Computed values

SrLi$_4$P$_2$ [R-3m]
functional: HSE06
phonon thermal conductivity in the direction of highest conductivity at room temperature from HSE06 Boltzmann transport calculations: 4.34 W/(m K)

In$_3$ZnAsSe$_4$ [P1]
functional: r2SCAN
highest principal lattice thermal conductivity (LTC) at room temperature from an r2SCAN phonon BTE calculation: 5.82 W/(m K)

calcium metavanadate [C2/m]
functional: Boltzmann equation in r2SCAN
coherence fraction κ$_C$/(κ$_P$ + κ$_C$) at room temperature from r2SCAN BTE calculations: 10.81 %
κ$_L$ anisotropy (max/min) at room temperature from the r²SCAN phonon BTE: 3.68
lowest principal lattice thermal conductivity at room temperature from the phonon Boltzmann equation with r2SCAN force constants: 1.87 W/(m K)
mean fractional phonon linewidth ⟨Γ/ω⟩ at room temperature from r²SCAN: 3.8 %
average lattice thermal conductivity at room temperature (r2SCAN): 4.06 W/(m K)

GaAgTeS [Cc]
functional: strained cells' levels (r2SCAN, without spin-orbit coupling)
DP constant for holes: 2.5 eV

SnAlPd$_4$Mg$_2$ (11-20) [R-3m]
functional: r2SCAN
work function: 4.33 eV

ZnMg$_4$Se$_5$ [Cmc2$_1$], temperature: 300
functional: Boltzmann equation in r2SCAN
average phonon broadening relative to mode frequency at room temperature from the BTE with the r2SCAN functional: 0.78 %
coherence fraction κ$_C$/(κ$_P$ + κ$_C$) at room temperature from r2SCAN BTE calculations: 2.22 %

Bi$_2$Sr$_2$S$_5$ [P-3m1]
functional: r2SCAN+rVV10
lattice thermal conductivity along the a axis at room temperature from the Boltzmann transport equation with r2SCAN: 3.25 W/(m K)
BTE-calculated b-direction phonon thermal conductivity κ$_{ph}$ at room temperature in r2SCAN: 3.25 W/(m K)
c-axis lattice thermal conductivity at room temperature from the Boltzmann transport equation with r2SCAN: 0.94 W/(m K)
thermal-conductivity-weighted median phonon mean free path at room temperature from r2SCAN BTE calculations: 15.9 nm
r2SCAN-BTE orientationally averaged lattice thermal conductivity at room temperature in the isotopically pure limit: 2.48 W/(m K)
four-phonon contribution to the total scattering rate of heat-carrying phonons at room temperature (BTE, r2SCAN): 9.2 %

Mg$_4$Te$_3$S [Pmm2]
functional: DD-r2SCANH with spin-orbit coupling
offset of the lowest direct gap above the band gap computed with DD-r²SCANH: 0.00 eV

Sn$_4$Ni$_4$Ca$_3$ [Immm]
functional: r2SCAN
volume per atom: 20.1 Å³/atom

MgZn$_2$As$_2$O$_8$ [P2$_1$/c]
functional: r2SCAN
lattice thermal conductivity along the a axis at room temperature from the Boltzmann transport equation with r2SCAN: 2.68 W/(m K)
BTE-calculated b-direction phonon thermal conductivity κ$_{ph}$ at room temperature in r2SCAN: 1.75 W/(m K)
c-axis lattice thermal conductivity at room temperature from the Boltzmann transport equation with r2SCAN: 2.11 W/(m K)
thermal-conductivity-weighted median phonon mean free path at room temperature from r2SCAN BTE calculations: 15.2 nm
r2SCAN-BTE orientationally averaged lattice thermal conductivity at room temperature in the isotopically pure limit: 2.15 W/(m K)
four-phonon contribution to the total scattering rate of heat-carrying phonons at room temperature (BTE, r2SCAN): 15.7 %

Ga$_2$PbO$_4$ [Ama2]
functional: HSE06 with independent particles, at long wavelengths
zero-frequency IPA birefringence from the HSE06 band structure: 0.020
n(0) (HSE06, IPA): 1.89

SnK$_2$Te$_2$ [Cmc2$_1$]
functional: an optimally tuned hybrid (PBE-based, with a spin-orbit correction)
theoretical difference between the minimum direct gap and the fundamental gap with the optimally tuned hybrid functional: 0.04 eV

Ti$_4$ZnN$_3$ (10-12) [P6$_3$/mmc]
functional: r2SCAN
surface energy γ: 1.97 J/m2

β-ZnP2 [P21/c]
functional: HSE06
BTE-calculated a-axis lattice thermal conductivity κ$_L$ at room temperature at the HSE06 level: 17.24 W/(m K)
κ$_{lat}$ along the b axis at room temperature from the phonon Boltzmann equation in HSE06: 16.98 W/(m K)
κ$_L$,c (300 K, BTE, HSE06): 19.65 W/(m K)
phonon mean free path at 50% cumulative lattice thermal conductivity at room temperature (BTE, HSE06): 338.1 nm
average lattice thermal conductivity without isotope scattering at room temperature from the Boltzmann transport equation using HSE06: 18.41 W/(m K)
proportion of heat-carrying phonon scattering due to 4-phonon interactions at room temperature (Peierls-Boltzmann equation, HSE06 hybrid functional): 5.3 %
experiment: ZnP2 (P41212): thermal conductivity = 14 W/(m K) (single crystal, 300 K)

Ca3BiMn4O12 [Pm]
functional: r2SCAN
highest magnetic moment on any atom: 2.74 μB
saturation magnetization: 0.71 T
abs(P(E$_F$)): 100 %
ferromagnetic stabilization energy relative to the lowest competing magnetic order: 5 meV per magnetic atom

Ca2GaSi3 [Imm2]
functional: isotropic Eliashberg theory in PBEsol
superconducting T$_c$ within the isotropic approximation to Eliashberg theory: 1.7 K

Ti$_4$Ni$_{15}$O$_{24}$ [P-3m1], temperature: 300, grain: 1
functional: Boltzmann equation in r2SCAN+U
remark: without scattering by spins
average lattice thermal conductivity at room temperature from the Boltzmann transport equation with r2SCAN+U: 15.44 W/(m K)
lattice thermal conductivity along the least conductive direction at room temperature (BTE, r2SCAN+U): 14.74 W/(m K)
ratio of maximum to minimum directional lattice thermal conductivity at room temperature from the Boltzmann transport equation with r2SCAN+U: 1.07
average lattice thermal conductivity at room temperature for a grain size of 1 nm (BTE, r2SCAN+U): 1.40 W/(m K)

Cs2HgAsI6 [Fm-3m], (110) surface
functional: r2SCAN+rVV10
work function: 4.87 eV

Nb$_2$BaNaO$_6$ [P4/mmm]
functional: isotropic Eliashberg theory in r2SCAN
r2SCAN-based isotropic Migdal–Eliashberg critical temperature corrected for spin-orbit interaction where applicable: 0.0 K

Sn$_3$Ni$_2$Ho$_3$ [Cmcm]
functional: r2SCAN
remark: 4f moments left out
net spin moment: 0.00 Bohr magnetons per atom

NiCaF$_6$ [R-3]
functional: r2SCAN
net spin moment: 0.00 Bohr magnetons per atom

SnP$_2$Se$_6$ [R3]
functional: r2SCAN+rVV10
net spin moment: 0.00 Bohr magnetons per atom

In$_2$Hg$_2$Te [R-3m]
functional: r2SCAN+rVV10
density: 8.98 g/cc
decomposition energy ΔE$_d$ (compound minus competing phases): 19 meV/atom
atomization energy per atom: 2.02 eV atom⁻¹
density of states at the Fermi energy: 0.29 per eV per atom

Ti$_2$Ge [P6$_3$/mmc]
functional: r2SCAN+rVV10, Reuss's bound at 300 K
r2SCAN-calculated K$_{Reuss}$ at room temperature: 134.7 GPa

MgBa$_4$ [I4/mmm]
functional: r2SCAN, intrinsic part, bands filled at 300 K
remark: without its moments
SHC for spin along the spin-current direction (r2SCAN): 155 ħ/e S/cm
intrinsic spin Hall conductivity calculated with r²SCAN: 319 ħ/e S/cm

Sc2Rh3In [P-3m1]
functional: r2SCAN
volume per atom: 16.4 Å³/atom

gallium(II) oxide [Imm2]
functional: r2SCANh
enthalpy of formation: -1.75 eV atom⁻¹

Na2ZnSn3 [Cm]
functional: r2SCAN, from the optical spectrum
Drude plasma energy ħω_p: 2.50 eV

praseodymium ruthenium chloride Pr3RuCl3 [Pnma]
functional: r2SCAN, from the optical spectrum
Drude plasma energy ħω_p: 1.33 eV

Sn$_2$Cd$_{15}$Sr$_2$ (02-21) [R-3m]
functional: r2SCAN
surface energy γ: 0.63 J/m2

Sc$_2$TeI$_2$ [R-3m]
functional: r2SCAN+D4
net spin moment: 0.00 Bohr magnetons per atom

GaS [R-3m]
functional: r2SCAN, of the electrons alone, at long wavelengths
birefringence Δn: 0.302
refractive index: 2.412
experiment: GaS (P63/mmc): refractive index = 2.715 (at 633 nm)